DFT results

CsTmS2 (R-3m), substitutional phosphorus on the sulfur site (PS) by r2SCAN+rVV10 with HSE06 band edges → unpaired-spin count for q = +3 0.00, unpaired-spin count for q = +2 1, unpaired-spin count for q = +1 0.00, unpaired-spin count for q = 0 1, unpaired-spin count for q = -1 0.00
Ga7Se10 (R32), substitutional arsenic on the selenium site (AsSe), Wyckoff site 18f, x = 0.03, y = 0.47, z = 0.39 by HSE (remark: further charges may be stable) → (-/+) level relative to the valence band maximum 0.61 eV, (-/+) level's depth below the conduction band minimum 1.95 eV
CaCuP2O7 (P21/c) by r²SCAN → atomic volume 12 Å^3/atom; vs observed: volume = 11.77 Å³/atom (diffraction)
La0.25Sr0.75Pd2Ge2 (I4/mmm), random alloy by r²SCAN → mean nearest-neighbor La–Pd bond distance 3.37 angstrom, mean nearest-neighbor La–Ge bond distance 3.44 angstrom, mean nearest-neighbor Sr–Pd bond distance 3.37 angstrom, mean nearest-neighbor Sr–Ge bond distance 3.47 angstrom
NdB3O6 (C2/c), Mg on Nd's site by r2SCAN with HSE06 band edges (remark: further charges may be stable; 4f levels left out) → (-/0) level relative to the valence band maximum 1.71 eV, (-/0) level's depth below the conduction band minimum 5.67 eV
HoAuPb (F-43m), (110) surface, ending in HoAuPb over HoAuPb by r²SCAN → work function 3.9 eV
AlxSc1−xN (x = 0.633) (P63mc), random mixed crystal by HSE → calculated energy gap including spin-orbit interaction 4.55 eV
Sb3AsSe6 (P21/m), selenium vacancy defect (VSe), Wyckoff 2e, fractional coordinates (0.03, 0.25, 0.88), defect formation energy minimized over allowed chemical potentials by r2SCAN+rVV10 with HSE06 band edges (remark: further charges may be stable) → defect formation enthalpy with the Fermi energy at midgap 0.83 eV
Al2SiO5 (Pnnm), Si vacancy by r2SCAN with HSE06 band edges (remark: further charges may be stable) → unpaired-spin count for q = +2 0.00, unpaired-spin count for q = +1 1, unpaired-spin count for q = -1 1, unpaired-spin count for q = -2 0.00, unpaired-spin count for q = -3 1, unpaired-spin count for q = -4 0.00
TaW7 (Im-3m), dilute Cu solute by r²SCAN (remark: it replaces W; with a chemical potential of 0.0 eV for the replaced atom) → dissolution energy from the elemental solute 1.88 eV
La2Co3NiP4 (P-4m2), (001) surface plane, Co-terminated, with 2 P beneath and, on the other side, La-terminated, with P beneath by r²SCAN → avg. surface energy γs 1.74 J/m^2, average isotropic surface stress (positive = tensile) 1.2 N/m
BiScO4 (Cmmm), (100) surface plane, O-terminated, with BiScO2 beneath, from the bulk band edges by r²SCAN → ionization energy 7.7 eV
SrZrO3 (Pnma), (001) surface, ending in 2 O over O by r²SCAN → surface energy σ 1.3 J/m^2
Y4Si2O7S3 (I41/amd), substitutional nitrogen on the sulfur site (NS), Wyckoff site 16f, x = 0.35, y = 0, z = 0 by r2SCAN with HSE06 band edges → unpaired-spin count for q = 0 1, unpaired-spin count for q = -1 0.00
MgHg3Te4 (P-43m), Hg on Te's site, in the growth that favours it most by r2SCAN+rVV10 with HSE06 band edges → formation energy at the VBM for charge state +2 0.27 eV, formation energy at the VBM for charge state 0 1.33 eV, formation energy at the VBM for charge state -1 2.72 eV, formation energy at the VBM for charge state -2 3.45 eV
Sn2IF3 (Cmcm), (100) surface plane, Sn2IF3-terminated, with Sn2IF3 beneath by r²SCAN → out-of-plane displacement of outer tin atoms (positive away from the slab centre) -0.16 angstrom, out-of-plane displacement of outer fluorine atoms (positive away from the slab centre) -0.02 angstrom, out-of-plane displacement of outer iodine atoms (positive away from the slab centre) -0.13 angstrom
Sb8Se3S9 (P-1), Te on Sb's site, site 2i at 0.05 0.47 0.35, in the growth that favours it most by r2SCAN+rVV10 with HSE06 band edges → defect formation enthalpy with the Fermi energy at midgap 0.44 eV
Pr2Zn6Ge3 (P-62m), (11-21) surface plane, Zn-terminated, with Ge beneath by r²SCAN → work function 4.3 eV
EuPd2P2 (I4/mmm), (103) surface plane, Pd-terminated, with P beneath by r²SCAN → out-of-plane displacement of outer palladium atoms (positive away from the slab centre) -0.21 angstrom
BaSe3 (P-421m), substitutional fluorine on the selenium site (FSe), Wyckoff 4e, x = 0.19, y = 0.69, z = 0.48 by r2SCAN+rVV10 with HSE06 band edges → unpaired-spin count for q = +1 0.00, unpaired-spin count for q = 0 1, unpaired-spin count for q = -1 0.00
monoclinic HfO2 (P21/c), substitutional tin on the hafnium site paired with substitutional carbon on the oxygen site (SnHf–CO) by r²SCAN (remark: the host may rearrange around C_O–Sn_Hf(+6); C_O–Sn_Hf(+6) may not be converged; the host may rearrange around C_O(+6); C_O(+6) may not be converged) → binding energy (> 0 is attractive) for (C_O-Sn_Hf)^•••••• from C_O^•••••• + Sn_Hf^× -0.54 eV
K3BP2 (C2/c), (001) surface plane, K-terminated, with P beneath by r2SCAN+rVV10 → out-of-plane displacement of outer potassium atoms (positive away from the slab centre) -0.14 angstrom
garnet Y3Al5O12 (Ia-3d), diffusion of the C_O-Vac_O complex, net charge 0 by HSE → barrier to long-range migration in three dimensions 2.87 eV
m-ZrO2, oxygen vacancy defect paired with substitutional hafnium on the zirconium site (VO–HfZr) by r²SCAN → (+/2+) level relative to the valence band maximum 2.93 eV, (0/+) level relative to the valence band maximum 3.32 eV, (-/0) level relative to the valence band maximum 4.16 eV